Q: What does PBE give for ordered Sr0.5Ca0.5TiO3 (I-42m) (remark: doubtful)?
A: The hole effective mass (harmonic mean over directions) is 1.975 m_0.

Q: What does HSE06@PBE give for a free-standing 2D crystal of tungsten disulfide (biaxial strain ε_∥ = +2%)?
A: The calculated E_g (direct) is 2.045 eV.

Q: What does GFN1-xTB (tight binding) give for YGa5Al2O12 (R3)?
A: The bulk modulus B_0 is 127 GPa.

Q: What does r2SCAN give for Cd2SO (P4/mmm)?
A: The calculated band-gap energy is 0.6 eV.

Task: estimate the HSE06 result for ordered Si0.5Ge0.5 (Cm) ((010) plane strained biaxially by +1.6%, remaining dimensions unchanged).
Answer: calculated E_g (direct) 1.591 eV

Q: What does PBEsol+D3(BJ) give for Bi4AsO4I (C2/m) (uniaxial ε_[100] = +2.25%, ε_⊥ = 0)?
A: The energy difference ΔE with respect to the unstrained lattice is 3.559 meV per atom and the axial stress under uniaxial loading (tensile positive) is 2.561 GPa.

Q: What does PBE give for Au2Cu2InSn (I4mm)?
A: The cell volume per atom is 19 A^3/atom.

Task: estimate the PBEsol result for ordered Cd0.5Zn0.5In2O4 (F-43m) (uniaxial strain ∥ [001]: -0.75%) (remark: doubtful).
Answer: hole effective mass (harmonic mean over directions) 2.741 m_0

Q: What does PBEsol give for Ti2Ga (P6_3/mmc) (at a pressure of 5 GPa)?
A: The mean density of states in a window of roughly ±0.2 eV centred on E_F is 1.107 states/eV per atom.

Task: estimate the LDA result for Ni (Fm-3m) (-0.8% uniaxial strain along [001]).
Answer: mean density of states in a window of roughly ±0.2 eV centred on E_F 1.685 states/eV per atom, mean Fermi speed 2.816 10⁵ m/s, spin polarization near the Fermi level -78.78 % and maximum local spin moment 0.639 μB
Measurements on unstrained Ni (Fm-3m) find an ordered moment of 0.6 μB (for Ni, reduced to saturation at 0 K).

Q: What does PBE+D3 give for Bi2TeI (R-3m) (-3.6% biaxial strain in the (0001) plane)?
A: The energy difference ΔE with respect to the unstrained lattice is 16.37 meV per atom and the ⟨σ_∥⟩ (tension positive) is -1.970 GPa.

Q: What does LDA give for Cs2AuF4 (I4/mmm) (+1.2% biaxial strain in the (001) plane)?
A: The mean density of states in a window of roughly ±0.2 eV centred on E_F is 0.342 states/eV per atom.

Task: estimate the PBEsol result for TaNb2W3 (Pm).
Answer: mean density of states in a window of roughly ±0.4 eV centred on E_F 0.677 states/eV per atom

Task: estimate the LDA result for InGa2Sb2As (P3m1) (at a pressure of 6 GPa) (remark: doubtful: the gap is so narrow that the bands may be crossed or inverted).
Answer: calculated band-gap energy 0.0 eV

Task: estimate the PBE result for PtMnSb (I-4m2) (remark: not the ground state).
Answer: mean density of states in a window of roughly ±0.4 eV centred on E_F 0.483 states/eV per atom and maximum local spin moment 3.861 μB
As measured, PtMnSb (half-Heusler, F-43m) has an ordered moment of 4.02 μB (for Mn, spin moment only, XMCD sum rules).

Q: What does PBEsol give for Zn6S3SeTe2 (P3m1) (-1.6% (0001) biaxial strain)?
A: The unit cell dimension a is 3.923 Å, the length of lattice vector c is 19.86 Å, the density is 5.162 g/cc, the mean nearest-neighbour (NN) spacing is 2.379 Å, the shortest Se–neighbor distance in the first coordination shell is 2.415 Å and the longest Se–X distance (X = first-shell neighbor) is 2.425 Å.

Task: estimate the PBEsol result for ZrPtSi2 (Pmn2_1) (+1.5% (001) biaxial strain).
Answer: unit cell dimension a 4.125 Å, unit-cell edge length b 5.837 Å, length of lattice vector c 5.227 Å, density 9.037 g/cc, mean nearest-neighbour (NN) spacing 2.589 Å and shortest Zr–neighbor distance in the first coordination shell 2.730 Å

Task: estimate the PBE result for Li2SbTaO6 (R3).
Answer: electron band mass 0.69 m_0

Q: What does PBE give for Zr7NbC4 (R3m) (using the Ti7NbC4 cell parameters)?
A: The mean nearest-neighbour (NN) spacing is 2.145 Å and the mean distance between the zirconium site and the 3 closest atoms is 2.184 Å.

Q: What does LDA give for CuCdGe2O6 (R3) (remark: doubtful: the run may have ended in a false, metastable or unconverged electronic or spin state)?
A: The formation energy per atom is -1.6 eV atom⁻¹.

Q: What does PBE give for a free-standing 2D crystal of ScGe2SbS5 (remark: doubtful)?
A: The EA is 5.5 eV.

Task: estimate the LDA result for RuCo2Al (Fm-3m).
Answer: net magnetic moment μ 0.9 μB/atom

Task: estimate the revTPSS result for WAl12 (Im-3).
Answer: mean density of states in a window of roughly ±0.4 eV centred on E_F 0.312 states/eV per atom

Task: estimate the PBE+U result for GdPtGe (Pnma).
Answer: maximum local spin moment 6.910 μB